First-principles data

Co2PtNiGe8 (C2/m), -0.8% biaxial strain in the (001) plane
functional: r2SCAN meta-GGA
lattice parameter a: 13.32 Å
unit-cell edge length b: 4.004 Å
c-axis length: 7.053 Å
ρ_calc: 8.524 g cm⁻³
mean nearest-neighbour distance: 2.422 Å
smallest first-neighbour distance of platinum: 2.557 Å

HfPtTi (Pnma), at 10 GPa
functional: DFT (PBE)
lattice parameter a: 6.360 Å
unit-cell edge length b: 4.302 Å
c-axis length: 7.703 Å
ρ_calc: 13.28 g cm⁻³
mean nearest-neighbour distance: 2.600 Å
avg. NN distance at the Pt site (9 neighbors): 2.763 Å

Bi3TeSe2 (P-3m1), +3% biaxial strain in the (0001) plane
functional: PBE+D3(BJ)
lattice parameter a: 4.422 Å
c-axis length: 22.07 Å
ρ_calc: 8.107 g cm⁻³
mean nearest-neighbour distance: 2.995 Å
smallest first-neighbour distance of bismuth: 2.911 Å
longest Bi–neighbour distance in the first coordination sphere: 3.400 Å
lab value: unstrained Bi3TeSe2 (telluronevskite, P-3m1): a = 4.264, c = 23.25 Å

CeYCo6B4 (P6/mmm), -1.5% biaxial strain in the (0001) plane
functional: DFT (PBEsol)
lattice parameter a: 4.881 Å
c-axis length: 6.071 Å
ρ_calc: 8.296 g cm⁻³
mean nearest-neighbour distance: 2.195 Å
smallest first-neighbour distance of yttrium: 2.818 Å
longest Y–neighbour distance in the first coordination sphere: 3.036 Å

GeBi2Sb2Te7 (P-3m1), -1.5% uniaxial strain along [11-20]
functional: rev-vdW-DF2
lattice parameter a: 4.340 Å
c-axis length: 23.99 Å
ρ_calc: 6.971 g cm⁻³
mean nearest-neighbour distance: 3.051 Å
smallest first-neighbour distance of antimony: 3.021 Å
longest Sb–neighbour distance in the first coordination sphere: 3.197 Å

NbW2MoSe8 (Pmm2), +3% uniaxial strain along [001]
functional: PBE+D3(BJ)
lattice parameter a: 3.298 Å
unit-cell edge length b: 12.57 Å
c-axis length: 5.920 Å
ρ_calc: 8.038 g cm⁻³
mean nearest-neighbour distance: 2.545 Å
smallest first-neighbour distance of selenium: 2.537 Å

NbTi2MoN4 (P4/mmm), at 6 GPa
functional: DFT (PBEsol)
lattice parameter a: 3.010 Å
c-axis length: 8.485 Å
ρ_calc: 7.360 g cm⁻³
mean nearest-neighbour distance: 2.103 Å
smallest first-neighbour distance of titanium: 2.075 Å
longest Ti–neighbour distance in the first coordination sphere: 2.168 Å

rutile tin(IV) oxide, -1% uniaxial strain along [001]
functional: DFT (PBEsol)
lattice parameter a: 4.791 Å
c-axis length: 3.184 Å
ρ_calc: 6.848 g cm⁻³
mean nearest-neighbour distance: 2.065 Å
smallest first-neighbour distance of oxygen: 2.065 Å
longest O–neighbour distance in the first coordination sphere: 2.072 Å
lab value: unstrained SnO2 (rutile type, P42/mnm): a = 4.72, c = 3.16 Å; unstrained SnO2 (tetragonal, P42/mnm): density 6.95 g/cm³ (293 K)

Fe3RhN (Pm-3m), +0.8% biaxial strain in the (111) plane
functional: DFT-LDA
lattice parameter a: 3.725 Å
ρ_calc: 9.141 g cm⁻³
mean nearest-neighbour distance: 2.014 Å
smallest first-neighbour distance of rhodium: 2.621 Å
longest Rh–neighbour distance in the first coordination sphere: 2.646 Å
strain perpendicular to the (111) plane: -0.656 %

Fe2CoNiB4 (Pm)
functional: DFT (PBEsol)
lattice parameter a: 5.216 Å
unit-cell edge length b: 2.992 Å
c-axis length: 7.851 Å
ρ_calc: 7.389 g cm⁻³
mean nearest-neighbour distance: 1.947 Å
conventional-cell β: 90.85 deg

Hf2GaAl (Cmmm), +1% biaxial strain in the (010) plane
functional: DFT (PBE)
lattice parameter a: 6.069 Å
unit-cell edge length b: 8.135 Å
c-axis length: 3.044 Å
ρ_calc: 10.03 g cm⁻³
mean nearest-neighbour distance: 2.959 Å
smallest first-neighbour distance of gallium: 2.959 Å

MnCo3Ni (R3m), at 4 GPa
functional: DFT (PBEsol)
lattice parameter a: 2.423 Å
c-axis length: 29.82 Å
ρ_calc: 9.539 g cm⁻³
mean nearest-neighbour distance: 2.399 Å
smallest first-neighbour distance of cobalt: 2.382 Å
longest Co–neighbour distance in the first coordination sphere: 2.462 Å

HfZrTi2Nb2N6 (P3m1), +1.2% biaxial strain in the (0001) plane
functional: DFT (PBEsol)
lattice parameter a: 3.127 Å
c-axis length: 30.03 Å
ρ_calc: 8.298 g cm⁻³
mean nearest-neighbour distance: 2.178 Å
smallest first-neighbour distance of titanium: 2.118 Å
longest Ti–neighbour distance in the first coordination sphere: 2.194 Å

Sc2AlGaN4 (P3m1), -2.4% uniaxial strain along [1-100]
functional: DFT (PBEsol)
lattice parameter a: 3.288 Å
c-axis length: 31.40 Å
ρ_calc: 4.049 g cm⁻³
mean nearest-neighbour distance: 1.954 Å
smallest first-neighbour distance of gallium: 1.948 Å
longest Ga–neighbour distance in the first coordination sphere: 2.000 Å

δ′-NbN (P63/mmc), started as P63/mmc
functional: r2SCAN meta-GGA
lattice parameter a: 2.969 Å
c-axis length: 5.582 Å
ρ_calc: 8.332 g cm⁻³
mean nearest-neighbour distance: 2.210 Å
minimum nearest-neighbour distance for Nb: 2.210 Å
lab value: a = 2.968, c = 5.549 Å (δ', anti-NiAs type, 298 K); NbN (fcc, Fm-3m): density 8.41 g/cm³ (from lattice parameter)

MoSeTe, two-dimensional structure
functional: DFT-LDA
lattice parameter a: 3.361 Å
mean nearest-neighbour distance: 2.574 Å
geometric thickness (center to center of the outermost atoms): 3.462 Å

MgCdCrO4 (Imma)
functional: PBE+U
lattice parameter a: 6.094 Å
unit-cell edge length b: 6.158 Å
c-axis length: 9.058 Å

TiPtSi (Pnma), +2% biaxial strain in the (010) plane
functional: DFT (PBEsol)
lattice parameter a: 6.428 Å
unit-cell edge length b: 3.705 Å
c-axis length: 7.472 Å
ρ_calc: 10.12 g cm⁻³
mean nearest-neighbour distance: 2.484 Å
smallest first-neighbour distance of silicon: 2.407 Å
lab value: TiPtSi (Pnma): a = 6.335, b = 3.801, c = 7.336 Å (powder XRD, on the paper's own axes)

AuInMn3O8 (Cm)
functional: DFT (PBEsol)
lattice parameter a: 10.71 Å
unit-cell edge length b: 5.760 Å
c-axis length: 4.952 Å
ρ_calc: 6.996 g cm⁻³
mean nearest-neighbour distance: 1.920 Å
conventional-cell β: 110.0 deg

TaMo3N4 (P2/m), +1.5% uniaxial strain along [001]
functional: r2SCAN meta-GGA
lattice parameter a: 4.931 Å
unit-cell edge length b: 2.874 Å
c-axis length: 5.806 Å
ρ_calc: 10.59 g cm⁻³
mean nearest-neighbour distance: 2.193 Å
smallest first-neighbour distance of tantalum: 2.196 Å

TiTaSiGe (Pmm2)
functional: DFT (PBEsol)
lattice parameter a: 3.524 Å
unit-cell edge length b: 7.591 Å
c-axis length: 4.622 Å
ρ_calc: 8.849 g cm⁻³
mean nearest-neighbour distance: 2.578 Å

infinite-layer CaCuO2
functional: DFT (PBEsol)
lattice parameter a: 3.824 Å
c-axis length: 3.153 Å
ρ_calc: 4.883 g cm⁻³
mean nearest-neighbour distance: 2.054 Å
smallest first-neighbour distance of calcium: 2.478 Å
longest Ca–neighbour distance in the first coordination sphere: 2.478 Å
lab value: a = 3.85, c = 3.16 Å (tetragonal)

B2 CoFe
functional: DFT (PBE)
lattice parameter a: 2.850 Å
ρ_calc: 8.232 g cm⁻³
mean nearest-neighbour distance: 2.468 Å
lab value: a = 2.857 Å (diffraction), density 8.23 g/cm³ (wairauite, calculated from X-ray cell)

GeSi5 (C2/m), +1.2% biaxial strain in the (100) plane
functional: DFT (PBEsol)
lattice parameter a: 14.28 Å
unit-cell edge length b: 3.901 Å
c-axis length: 9.328 Å
ρ_calc: 2.840 g cm⁻³
mean nearest-neighbour distance: 2.367 Å
smallest first-neighbour distance of germanium: 2.399 Å